AlScLa2O6 (space group P4/mbm)
functional: PBEsol
enthalpy of formation: -3.5 eV atom⁻¹

Hg2Pt2O7 (space group Fd-3m)
functional: PBE
volume per atom: 12 Å^3/atom

Mn2OS (space group R-3m), spins alternating (10-11) planes
functional: LDA
largest local spin magnetic moment μ_spin: 4.253 μB
energy referenced to the solution from a ferromagnetic initial guess: -129.7 meV per Mn atom

manganite (HMnO2), under +1.5% shear between [100] and [010]
functional: PBE
largest local spin magnetic moment μ_spin: 3.806 μB

VAgK2Se4 (space group Fddd), -1% biaxial strain parallel to (001)
functional: SevenNet-0 (machine-learned potential)
volume per atom: 30 Å^3/atom
experiment: unstrained VAgK2Se4 (Fddd): volume = 28.67 Å³/atom (diffraction)

SnMn3N (space group R-3m), +1.5% biaxial (0001) strain at constant perpendicular cell length
functional: LAK
density of states within about 0.4 eV of the Fermi energy: 0.379 states/eV per atom
largest local spin magnetic moment μ_spin: 3.510 μB
experiment: unstrained SnMn3N (Pm-3m): ordered moment = 2.5 μB (powder, for Mn, 250 K, neutron diffraction)

cubic strontium titanium oxide (space group Pm-3m), +1.6% uniaxial strain parallel to [110]
functional: PBE
strain energy Es: 2.543 meV/atom
tension-positive uniaxial stress: 4.180 GPa

AlIn3P4 (space group R3m), +2% biaxial (0001) strain at constant perpendicular cell length
functional: r2SCAN+rVV10
computed minimum direct band gap: 1.343 eV
experiment: AlIn3P4 (alloy, P63mc): band gap = 2.05 eV (nanostructure, 300 K, cathodoluminescence)